Compound	Space group	Case	experimental value	Method	Remark	Result
Ga₂Pt₂CaBa	C2/m	-	-	vdW-DF-C09	-	density of states within about 0.4 eV of the Fermi energy 0.565 states/eV per atom
BiAcLi₂RbSb	C2/m	-	-	DFT-PBEsol	-	polycrystalline longitudinal elastic wave velocity v_l 2.915 km s⁻¹; polycrystalline shear wave velocity 1.804 km s⁻¹; Debye temperature (elastic) 186.9 K
CdIrAlSn	Cmc21	-	-	PET-MAD-S 1.6 (machine-learned potential)	-	heat of formation -0.30 eV/atom
CrRu2	C2/m	(001) surface, 12.0 Å film	-	DFT-r2SCAN	doubtful	density of states within about 0.2 eV of the Fermi energy 0.967 states/eV per atom; near-E_F spin polarization 5.68 %; maximum local spin moment 3.012 Bohr magnetons
Hf2NiSi2	P4/mbm	-	-	DFT (LDA)	-	density of states within about 0.4 eV of the Fermi energy 0.400 states/eV per atom
Ag2HgI4	P-42m	Al substituting for Hg, 1 in 4	Ag2HgI4 (I-4): band gap 2.45 eV (nanostructure, diffuse reflectance)	DFT-HSE06	-	calculated largest gap near E_F 1.949 eV; calculated gap between the highest occupied and lowest unoccupied levels 0.000 eV
VMo5Ge2	P-4m2	neutral Ge-on-Mo antisite (next to 2 V), 32-atom cell, from the pure elements	-	DFT (LDA)	doubtful: it includes the strain energy of another functional's geometry	formation energy 1.73 eV
Al₄RhRu₃	P4/mmm	(110) facet, 6.3 Å thick film	-	SOGGA	doubtful: it includes the strain energy of another functional's geometry	surface energy γ 2.66 J/m²
CsC	Pnma	phosphorus substituting for carbon (6-fold site), site fraction 1/16	-	DFT-r2SCAN	-	calculated largest gap near E_F 1.876 eV; calculated gap between the highest occupied and lowest unoccupied levels 0.475 eV
TlCuBiCl6	C2	(100) surface, 10.4 Å film	-	r2SCAN+rVV10	-	EA 6.34 eV
Ba4Sr3MgSi4	Pm	-	-	MACE-MPA-0 (machine-learned potential)	-	V/N 33.6 A^3/atom
Sc6Ru5Sn	C2/m	W substituting for Sc (9-fold site), 1 in 12	-	DFT-HSE06	-	density of states within about 0.4 eV of the Fermi energy 0.302 states/eV per atom
PtRu	R-3m	(11-20) facet, 5.4 Å thick film	-	MS-PBEl	-	vacuum work function 4.88 eV
VCrP₂O₈F₂	P-1	-	-	DFT-PBEsol	doubtful	calculated largest gap near E_F 1.035 eV
Co2Pd3Ni3	Cm	-	-	r2SCAN+rVV10	-	density of states within about 0.4 eV of the Fermi energy 1.003 states/eV per atom; near-E_F spin polarization -71.85 %; maximum local spin moment 2.117 Bohr magnetons
Sn8Si7C	Cm	-	-	N12	-	calculated gap between the highest occupied and lowest unoccupied levels 0.000 eV